First-principles data

Q: What does PBEsol give for Cd3S2Se [Imm2]?
A: The lowest ω_opt(Γ) (< 0 if imaginary) is 44.57 cm⁻¹, the orientation-averaged phonon thermal conductivity at room temperature is 9.514 W/mK and the mean κ_lat of the monoisotopic crystal at room temperature is 9.811 W/mK.

Q: What does HISS give for NiTeSe [P3m1] (on the lattice of PdTeSe)?
A: The electronic density of states near the Fermi level (within about 0.2 eV) is 0.357 states/eV per atom and the Fermi velocity averaged over the Fermi surface is 5.357 10⁵ m/s.

Q: What does optPBE-vdW give for MnAl [Pm-3m] (remark: without LO-TO splitting)?
A: The top zone-centre optical mode is 327 cm⁻¹.

Q: What does r2SCAN give for bismuth fluoride [Cmcm]?
A: The formation energy is -2.60 eV/atom.
As measured, BiF3 (phase not stated) has a formation enthalpy of -900 kJ/mol (298 K).

Q: What does MS0 give for Au4PdSr [F-43m]?
A: The electronic density of states near the Fermi level (within about 0.2 eV) is 0.197 states/eV per atom.

Task: estimate the rVV10 result for ordered SnSe0.75S0.25 [Cm].
Answer: formation energy -0.49 eV/atom

Task: estimate the r2SCAN result for Au2K3CsAs2 [Pm] (remark: doubtful).
Answer: average electronic part of the relative permittivity 6.343 and directionally averaged long-wavelength refractive index 2.519

Task: estimate the LDA result for InAuLi2 [F-43m].
Answer: computed energy gap 0.00 eV

Task: estimate the PET-OMat-S (machine-learned potential) result for ZnNb3 [Pm-3n].
Answer: shear modulus (VRH average) 25.61 GPa, Young's modulus (Voigt–Reuss–Hill average) 72.53 GPa, single-crystal elastic constant C11 202.8 GPa, single-crystal elastic constant C12 114.8 GPa, single-crystal elastic constant C44 17.54 GPa and Poisson's ratio ν_H in the Hill approximation 0.416

Q: What does MACE-MPA-0 (machine-learned potential) give for Au3Ag4 [Immm] (+1.2% uniaxial strain along [010])?
A: The strain energy is 0.381 meV atom⁻¹ and the axial stress under uniaxial loading (tensile positive) is 0.573 GPa.

Q: What does r2SCAN give for molybdenum diarsenide [P-6m2]?
A: The cell volume per atom is 19.0 Å^3/atom.
Measurements on MoAs2 (C2) find a volume of 16.77 Å³/atom (diffraction).

Task: estimate the r2SCAN result for CaNi3In2 [P6/mmm].
Answer: cell volume per atom 17.6 Å^3/atom

Q: What does HSE06 give for GaIr2Hf [I4/mmm]?
A: The cell volume per atom is 15.5 Å^3/atom.

Q: What does PBEsol give for AgAlO2 [P63/mmc]?
A: The computed energy gap is 1.57 eV.
Experiment gives AgAlO2 (Pna21) an optical gap of 2.8 eV (give or take 0.1, at an unstated temperature, by diffuse reflectance, on a powder).

Q: What does vdW-DF-cx give for SnTlBr3 [R3c] (remark: doubtful: it relaxed to a cell whose proportions differ from the given one's by over 8%)?
A: The cell volume per atom is 35.8 Å^3/atom.

Q: What does HSE12 give for TaWNiCu [Pmmm]?
A: The lowest ω_opt(Γ) (< 0 if imaginary) is 72.62 cm⁻¹.

Q: What does HSE06 give for Nb2SrSe6 [C2/m]?
A: The computed energy gap is 1.15 eV.

Q: What does HSE06 give for wurtzite-derived MoZn3N4 (-3% biaxial strain in the (001) plane)?
A: The computed E_g (direct) is 3.545 eV.

Q: What does WC give for LuIr2 [Fd-3m]?
A: The cell volume per atom is 17.2 Å^3/atom.
Experimentally, it has a volume of 17.25 Å³/atom (diffraction).

Q: What does SCAN0 give for Al5B2P2As5 [R3m]?
A: The computed energy gap is 1.94 eV.

Q: What does HSE06 give for LiO [P42/mnm] (-1% biaxial strain in the (001) plane)?
A: The computed E_g (direct) is 5.916 eV.
As measured, unstrained LiO (P63/mmc) has an optical gap of 3.0 eV (powder, 295 K, UV/Vis diffuse reflectance).

Task: estimate the rev-vdW-DF2 result for Al9TaTi2 [Fmmm] (remark: doubtful: it includes the strain energy of another functional's geometry).
Answer: formation energy -0.38 eV/atom

Task: estimate the r2SCAN result for GaNiTi [P-62m].
Answer: cell volume per atom 13.6 Å^3/atom
In the lab, it shows a volume of 14.08 Å³/atom (diffraction).

Q: What does PBEsol give for Ta6CN2 [P-31m] (remark: without LO-TO splitting)?
A: The top zone-centre optical mode is 711 cm⁻¹.